Computed values

Compound	Space group	Theory	Volume per atom [A^3/atom]	expt.
NaBi₂Sb₃O₁₁	Pn3̄	r2SCAN	12.7	volume 12.58 Å³/atom (293 K, diffraction)
Ag₂ZnAl	P2/m	r2SCAN	16.0	-
SrCaZn₂Bi₄	I4mm	r²SCAN+rVV10	28.2	-
Ti₃SnB	P6₃/mmc	r2SCAN	15.6	-
La2CuGa4Al3	P-4m2	r2SCAN	19.9	-
Sc₄Nb₂Sn₃N₃	C2/c	r2SCAN	16.3	-
K₄Pu₃ZrSe₈	R3̄m	r²SCAN+rVV10	29.0	-
NiPt	P2/m	r2SCAN	13.2	-
La₅S₇	C2/m	r²SCAN+rVV10	26.8	-
MgRh₆Bi₄	P6̄m2	r2SCAN	19.3	-
Ba₁₂Pt₅In	C2/m	r²SCAN+rVV10	46.6	-
Y₁₂Ni₆Sb	Im3̄	r2SCAN	24.3	-
Fe₄Ir₂GaGe	P4̄m2	r2SCAN	12.9	-
Sc₅Pt₄Au	P4/mmm	r2SCAN	18.0	-
ZrCo₂Si₂	I4/mmm	r2SCAN	13.3	-
Na₃NiCo₃O₈	R3̄m	r²SCAN+U	9.8	-
KTl₂In₃Cl₆	C2/m	r²SCAN+rVV10	31.6	-
KPbLaCl₆	P4₂nm	r²SCAN+rVV10	33.9	-
LiTl₃Br₄	Pmn2₁	r²SCAN+rVV10	35.4	-
ZrPtAl₂	Pnma	r2SCAN	16.9	-
HfTi₆Sn₆	P6/mmm	r2SCAN	20.3	-
Ti₄Co	I4/m	r2SCAN	15.5	-
ScTiAu₄Ga₂	P4/mmm	r2SCAN	17.1	-
La₄SnBi₂	I4̄2d	r²SCAN+rVV10	34.0	-